Computed values

crystal & space group & system & functional & remark & result & lab value \\
\hline
AgFeGa$_{4}$Se$_{8}$ & C2 & - & PET-OMat-S (machine-learned potential) & - & softest optical mode frequency at q = 0 (negative if unstable) 41.68 1/cm & - \\
BaPbZr$_{2}$O$_{6}$ & Pmm2 & - & MACE-MPA-0 (machine-learned potential) & - & softest optical mode frequency at q = 0 (negative if unstable) 40.95 1/cm & - \\
tetragonal germanium(IV) oxide & - & at 6 GPa & rigid-ion Morse (force field) & - & softest optical mode frequency at q = 0 (negative if unstable) 224.6 1/cm & - \\
1T-PtS2 & P-3m1 & - & DFT (LDA) & doubtful: it relaxed to a cell whose proportions differ from the given one's by over 8% & softest optical mode frequency at q = 0 (negative if unstable) 293.2 1/cm & - \\
SnSiO$_{4}$ & Cmmm & (001) in-plane biaxial strain of +1% & PBE+D3 & - & softest optical mode frequency at q = 0 (negative if unstable) 131.3 1/cm & - \\
WMoSe$_{4}$ & Pmmn & [010] axis strained uniaxially by -0.5% & GFN1-xTB (tight binding) & - & softest optical mode frequency at q = 0 (negative if unstable) 21.25 1/cm & - \\
Zr$_{2}$SbN$_{2}$ & I4/mmm & at 2 GPa & DFT-PBEsol & - & softest optical mode frequency at q = 0 (negative if unstable) 53.36 1/cm & - \\
ScSnSe2I & I-4m2 & +1% uniaxial strain along [001] & DFT-PBE & - & softest optical mode frequency at q = 0 (negative if unstable) 23.33 1/cm & - \\
hafnium(IV) sulfide (HfS$_{2}$) & P$\bar{3}$m1 & using the HfSe$_{2}$ cell parameters & DFT (LDA) & - & softest optical mode frequency at q = 0 (negative if unstable) 144.3 1/cm & - \\
Sc$_{2}$GaAlO$_{6}$ & P$\bar{6}$m2 & - & DFT (LDA) & - & softest optical mode frequency at q = 0 (negative if unstable) 128.2 1/cm; average ε$_{∞}$ 4.280; mean long-wavelength refractive index 2.069; optical anisotropy Δn (n$_{e}$ − n$_{o}$) -0.068 & - \\
3C-carborundum & - & (001) in-plane biaxial strain of -1% & DFT-PBEsol & - & softest optical mode frequency at q = 0 (negative if unstable) 796.6 1/cm; average ε$_{∞}$ 7.039; mean long-wavelength refractive index 2.653; optical anisotropy Δn (n$_{e}$ − n$_{o}$) 0.011 & unstrained SiC (3C, F-43m): electronic permittivity 6.52 (index squared extrapolated to zero photon energy, refractive index extrapolation); unstrained SiC (3C, zincblende, F-43m): refractive index 2.7 (298 K); unstrained SiC (6-layer polytype, P63mc): size of the birefringence 0.043 (at 589 nm, Thibault's sodium-light value) \\
CdZn$_{3}$Se$_{4}$ & Amm2 & - & DFT-PBEsol & - & softest optical mode frequency at q = 0 (negative if unstable) 21.45 1/cm & - \\
In$_{3}$PAs$_{2}$ & P6$_{3}$mc & - & GFN1-xTB (tight binding) & - & softest optical mode frequency at q = 0 (negative if unstable) 18.49 1/cm & - \\
LiCdPtSn & F$\bar{4}$3m & - & MACE-MPA-0 (machine-learned potential) & - & softest optical mode frequency at q = 0 (negative if unstable) 94.76 1/cm & - \\
Li$_{2}$AgSb & Cmcm & (001)-plane biaxial strain: +2.4%, cell clamped out of plane & PET-MAD-S 1.6 (machine-learned potential) & - & softest optical mode frequency at q = 0 (negative if unstable) 42.40 1/cm & - \\
Cu$_{2}$GaAlO$_{4}$ & P$\bar{3}$m1 & - & DFT-PBEsol & - & softest optical mode frequency at q = 0 (negative if unstable) 61.99 1/cm; average ε$_{∞}$ 5.787 & - \\
K$_{2}$W$_{3}$O$_{9}$ & P$\bar{3}$m1 & - & PET-OMAD-S (machine-learned potential) & - & softest optical mode frequency at q = 0 (negative if unstable) 167.6 1/cm & - \\
Cr$_{2}$Cl$_{5}$ & C2/c & - & MACE-MPA-0 (machine-learned potential) & - & softest optical mode frequency at q = 0 (negative if unstable) -36.04 1/cm & - \\
MgZn$_{2}$O$_{3}$ & I$\bar{4}$m2 & (001) in-plane biaxial strain of +1.2% & vdW-DF-C09 & - & softest optical mode frequency at q = 0 (negative if unstable) 104.7 1/cm & - \\
PNbS$_{4}$ & I$\bar{4}$ & (001) in-plane biaxial strain of -1% & DFT-PBE & - & softest optical mode frequency at q = 0 (negative if unstable) 96.36 1/cm & - \\
CsKAgTlCl$_{6}$ & P4/nmm & - & PET-MAD-S 1.6 (machine-learned potential) & - & softest optical mode frequency at q = 0 (negative if unstable) -39.91 1/cm & - \\
h-gallium monotelluride & - & - & PBE+D3(BJ) & - & softest optical mode frequency at q = 0 (negative if unstable) 18.71 1/cm & - \\
Cr$_{2}$MoO$_{9}$ & P$\bar{3}$m1 & - & MACE-MPA-0 (machine-learned potential) & - & softest optical mode frequency at q = 0 (negative if unstable) -465.2 1/cm & - \\
LaAlO3 & P3m1 & - & DFT-PBE & - & softest optical mode frequency at q = 0 (negative if unstable) 108.0 1/cm & - \\